Simulation summary

| Formula | Space group | Case | Method | Remark | Result | experiment |
|---|---|---|---|---|---|---|
| monoclinic GeSi5N8 | Pm | -0.8% uniaxial strain along [100] | CHGNet 0.3.0 (machine-learned potential) | - | energy relative to the unstrained cell 0.446 meV/atom; uniaxial stress, positive in tension -1.594 GPa | - |
| tetragonal CdHgO2 | P4/mmm | +0.8% biaxial strain in the (001) plane | PBE+D3(BJ) | - | density of states within about 0.2 eV of the Fermi level 0.163 states/eV per atom; mean Fermi velocity 3.655 10⁵ m/s | - |
| tetragonal LaZn2SnAs | P4/nmm | - | DFT-PBEsol | - | density of states within about 0.2 eV of the Fermi level 0.348 states/eV per atom | - |
| fcc nickel | - | - | rVV10 | - | net moment 0.66 μB/atom | saturation moment per atom 0.6 μB (fcc) |
| antimony telluride (Sb2Te3) | - | nanosheet, -1.5% biaxial strain in its plane | MACE-MPA-0+D3(BJ) (machine-learned potential) | without LO-TO splitting | top optical phonon 184 cm-1 | - |
| tetragonal Na2ScBiSb | P4/nmm | at 2 GPa | DFT (LDA) | - | density of states within about 0.2 eV of the Fermi level 0.861 states/eV per atom | - |
| h-BN-type magnesium oxide | - | - | DFT (LDA) | doubtful: it includes the strain energy of another functional's geometry | energy relative to the rocksalt structure 80.04 meV/atom | - |
| GdMn4Cu3O12 | Im-3 | - | PBE+U | - | net moment 0.37 μB/atom | - |
| Pb3C2Ge | Pm | - | r²SCAN+rVV10 | doubtful: it includes the strain energy of another functional's geometry | energy of formation 1.16 eV/atom | - |
| antiperovskite Sc3InN | Pm-3m | - | DFT-PBEsol | - | volume 17.2 Å³/atom | volume 17.60 Å³/atom (diffraction) |
| tetragonal Ta3W2Ru5 | P4/mmm | - | DFT-PBEsol | - | lattice constant a 2.909 Å; lattice constant c 17.88 Å; density 15.53 g/cm³; mean distance to the nearest neighbour 2.705 Å | - |
| BiSbSeTe2 | - | sheet | RPBE+D3 | - | hole mass (harmonic mean over directions) 0.313 m_e | - |
| tetragonal MnFeNi6 | P4/mmm | +1% biaxial strain in the (001) plane, other dimensions held | DFT-PBEsol | - | calculated band gap 0.00 eV | - |
| rhombohedral Li3Fe3NbO8 | R-3m | - | DFT-PBE | - | volume 10.4 Å³/atom | - |
| HfWCSi | R3m | -3% biaxial strain in the (0001) plane | PET-OMAD-S (machine-learned potential) | - | volume 13.5 Å³/atom | - |
| NbVNi | Amm2 | - | DFT-PBE | - | energy of formation -0.18 eV/atom | - |
| cubic sodium (Na) | Im-3m | - | optB88-vdW | - | volume 36.3 Å³/atom | volume 39.49 Å³/atom (293 K, diffraction) |
| trigonal W3ReS6Se2 | P3m1 | - | revTPSS | - | density of states within about 0.4 eV of the Fermi level 0.207 states/eV per atom | - |
| CaSnO2 | - | nanosheet | DFT-PBEsol | - | calculated smallest direct gap 2.028 eV | - |
| SnPt2S6 | P-31m | -1% biaxial strain in the (0001) plane | DFT (LDA) | - | hole mass (harmonic mean over directions) 0.764 m_e | - |
| cubic Ru3Ge | Pm-3m | - | DFT-PBEsol | - | density 11.46 g/cm³; mean distance to the nearest neighbour 2.680 Å; lattice constant a 3.790 Å; mean distance from the Ru site to its 12 nearest neighbours 2.680 Å | - |
| orthorhombic PdNiGeSi | Pmc21 | - | DFT (LDA) | - | density of states within about 0.2 eV of the Fermi level 0.246 states/eV per atom | - |
| orthorhombic ZrTaSiGe | Pmm2 | at 8 GPa | MS2 | - | density of states within about 0.2 eV of the Fermi level 0.411 states/eV per atom | - |
| Zn3SSeTe | P3m1 | -1% biaxial strain in the (0001) plane | MACE-MPA-0 (machine-learned potential) | - | volume 24.1 Å³/atom | - |
| orthorhombic Ni4GeSi3 | Amm2 | - | DFT (LDA) | - | density of states within about 0.2 eV of the Fermi level 0.276 states/eV per atom | - |
| orthorhombic NiCdIn8 | C222 | - | SevenNet-l3i5 (machine-learned potential) | - | lowest optical phonon at the zone centre (negative if imaginary) 24.23 cm⁻¹ | - |
| tetragonal Ba2MnNiO6 | P4/mmm | - | DFT-PBE | - | volume 12.5 Å³/atom | - |
| orthorhombic Pd2GeSi | Pmn21 | -0.75% biaxial strain in the (001) plane | DFT-PBEsol | - | density of states within about 0.2 eV of the Fermi level 0.252 states/eV per atom; energy relative to the unstrained cell 1.160 meV/atom; mean in-plane stress, positive in tension -1.542 GPa | - |
| monoclinic TiPtS2Se2 | Pm | - | PBE+D3(BJ) | - | lowest optical phonon at the zone centre (negative if imaginary) 95.98 cm⁻¹ | - |
| cubic RhAl3 | Pm-3m | +2% uniaxial strain along [111] | PET-OMat-S (machine-learned potential) | - | lowest optical phonon at the zone centre (negative if imaginary) 95.23 cm⁻¹ | - |
| orthorhombic TaNbTi2Al12 | Pmmm | - | DFT-PBEsol | - | volume 15.6 Å³/atom | - |
| InF3 | R-3c | at 10 GPa | AM05 | - | calculated band gap 4.28 eV | InF3 (R-3c) at ambient pressure: band gap 8.2 eV |